DFT results

formula & symmetry & case & measured & method & cell volume per atom [A^3/atom] \\
\hline
cubic RhRuTa2 & Fm-3m & - & - & r2SCAN & 15.9 \\
rhombohedral InY2C & R-3m & - & - & PBEsol & 22.1 \\
cubic AlZnMgBa & F-43m & under an applied pressure of 1.5 GPa & - & WC & 24.2 \\
monoclinic CaRaBr4 & C2/m & - & - & PBEsol & 34.0 \\
monoclinic Ga4Mo2Ti3Hf3 & C2/m & - & - & SevenNet-0 (machine-learned potential) & 17.3 \\
VAgAl2 & P4/mmm & - & - & r²SCAN+D3(BJ)-ATM & 15.0 \\
orthorhombic Ga5N4P & Imm2 & - & - & r2SCAN & 12.8 \\
trigonal Hf3SSeTe4 & P3m1 & - & - & BEEF-vdW & 30.4 \\
hexagonal Nb4GePN2 & P-6m2 & - & - & HISS & 13.4 \\
paraelectric barium aluminum oxide & - & -0.75% uniaxial deformation along [1-100] & unstrained BaAl2O4 (P6322): volume = 14.82 Å³/atom (diffraction) & r²SCAN+rVV10 & 14.7 \\
tetragonal SnCoAu2S4 & I-42m & - & - & HSE06 & 21.3 \\
rhombohedral Y2SrP & R-3m & - & - & MACE-MPA-0 (machine-learned potential) & 33.7 \\
monoclinic RuTa5 & C2/m & +3% uniaxial deformation along [010] & - & r2SCAN & 17.3 \\
β-MnNi & - & +4.5% uniaxial deformation along [111] & unstrained MnNi (Pm-3m): volume = 13.23 Å³/atom (diffraction) & HSE06 & 13.4 \\
CdHgTe2 & Pmc21 & - & - & OFR2 & 34.5 \\
tetragonal NaBiF4 (sodium bismuth tetrafluoride) & P4/mmm & - & - & AM05 & 14.6 \\
CaMg2NSb & P4/mmm & - & - & AM05 & 18.6 \\
rhombohedral Ru2N & R-3m & under an applied pressure of 8 GPa & - & LDA & 10.4 \\
WMoS3Se & P3m1 & at 4 GPa & - & GFN1-xTB (tight binding) & 16.7 \\
tetragonal CuBa2LiO4 & P4/mmm & - & - & HSE06 & 15.1 \\
monoclinic Ac4N2TeSeI2 & Cm & - & - & PET-MAD-S 1.6 (machine-learned potential) & 32.9 \\
tetragonal InLaO & P4/nmm & - & - & r2SCAN & 23.9 \\
monoclinic SnCdCu2STe3 & Cm & under an applied pressure of 2 GPa & - & r2SCAN & 26.8 \\
tetragonal VCu2LiSe4 & P-42m & - & - & HSE06 & 24.7 \\
rhombohedral Ga3ZnHf2 & R-3m & - & - & rev-vdW-DF2 & 16.5 \\
zincblende gallium(III) antimonide & - & (110)-plane biaxial strain: -3% & - & PBEsol & 27.4 \\
tetragonal Zn3AuCdRh & I4/mmm & - & - & PET-OMat-S (machine-learned potential) & 16.0 \\
orthorhombic NbSi2 (niobium disilicide) & Cmcm & (001)-plane biaxial strain: +1.2% & unstrained NbSi2 (P6222): volume = 14.60 Å³/atom (diffraction) & HSE06 & 15.1 \\
Ti2N2O & I4/mmm & - & - & LDA & 13.7 \\
orthorhombic Sb2Se3 & Pnma & -2% uniaxial strain along [001] & unstrained Sb2Se3 (Pnma): volume = 27.09 Å³/atom (diffraction) & MACE-MPA-0+D3(BJ) (machine-learned potential) & 27.2 \\
hexagonal C40 titanium disilicide & - & - & TiSi2 (Fddd): volume = 14.14 Å³/atom (diffraction) & LDA & 13.6 \\
tetragonal PtNb2 & I4/mcm & - & - & PBEsol & 17.3 \\